Computed values

Crystal; Space group; Case; Method; Remark; Atomic volume [A^3/atom]; expt.
Pt5Sn2; P4/mmm, no. 123; -; GGA-PBEsol; -; 17; -
ZnCoCr3AlSe8; R3m, no. 160; -; MACE-MPA-0 (machine-learned potential); not the ground state; 21; -
Zn5S3Se2; Cm; -; GGA-PBEsol; -; 20; -
Cd3SnMgSe5; R3m, no. 160; -; r2SCAN meta-GGA; -; 23; -
K2NiF4-type Ca2GeO4; -; -; PET-OMat-S (machine-learned potential); -; 12; Ca2GeO4 (Pnma): volume = 14.46 Å³/atom (295 K, diffraction)
TlRhS2; R3m, no. 160; -; HSEsol+SOC; -; 20; -
WRu2Pt; Amm2; -; r2SCAN meta-GGA; -; 15; -
LiMgPtAs; F-43m; -; LAK; -; 15; -
TiV5Ge2; P-4m2, no. 115; at 12 GPa; PET-OMat-S (machine-learned potential); -; 13; -
AlTe2; P-1; -; rev-vdW-DF2; -; 33; -
PbTa7O9; P4/mmm, no. 123; -; HSE06 hybrid DFT; -; 13; -
Y2Co6Al3B; P-6m2, no. 187; -; MACE-MPA-0 (machine-learned potential); -; 14; -
Pt5Cu7; Cm, no. 8; -3% biaxial strain in the (001) plane; GGA-PBEsol; -; 13; -
Pb2FeTaO6; Pmm2, no. 25; -; PET-OMat-S (machine-learned potential); not the ground state; 13; -
Hf3Zr2MnGaSb2; Amm2, no. 38; spins ferromagnetic; HSE06 hybrid DFT; -; 22; -
ZrAuAg; I4mm, no. 107; -; r2SCAN meta-GGA; -; 19; -